Calculations on rhombohedral Hg$_{2}$Zn$_{5}$S$_{5}$Se$_{2}$ [R3m] (+1.6% biaxial (0001) strain at constant perpendicular cell length) with PBEsol yield a computed smallest direct gap of 0.577 eV. Calculations on monoclinic CsRbK$_{2}$Pt$_{2}$Te$_{4}$ [C2] (ε$_{biax}$ = +0.5% in the (010) plane) with DD-r²SCANH+SOC yield a computed smallest direct gap of 2.370 eV. With HSE06, we obtain for trigonal Pb$_{5}$MgSeTe$_{5}$ [P3m1] a computed smallest direct gap of 1.104 eV and a hole mass (harmonic mean over directions) of 0.143 m_e. Calculations on orthorhombic TaVO$_{5}$ [Pmc2$_{1}$] (ε$_{biax}$ = +4.5% in the (001) plane) with LAK yield a computed smallest direct gap of 1.928 eV. With HSE06, we obtain for monoclinic HgMoO$_{4}$ [C2/c] a computed smallest direct gap of 3.769 eV. Experimentally, Ba2BiTaO6 (R-3) has a band gap of 3.2 eV (film, 40 nm, optical absorption). With HSE06@PBE, we obtain for rhombohedral Ba$_{2}$BiTaO$_{6}$ (under 9 GPa) a computed smallest direct gap of 3.464 eV. With r2SCAN, we obtain for monoclinic HgN$_{2}$ [C2/m] (under 1 GPa) (remark: doubtful: the gap is so narrow that the bands may be crossed or inverted) a computed smallest direct gap of 0.221 eV. With HSE06, we obtain for monoclinic Ti$_{2}$Ag$_{2}$ZnF$_{14}$ [C2/m] (same cell size and shape as Zr$_{2}$Ag$_{2}$ZnF$_{14}$) a computed smallest direct gap of 1.249 eV.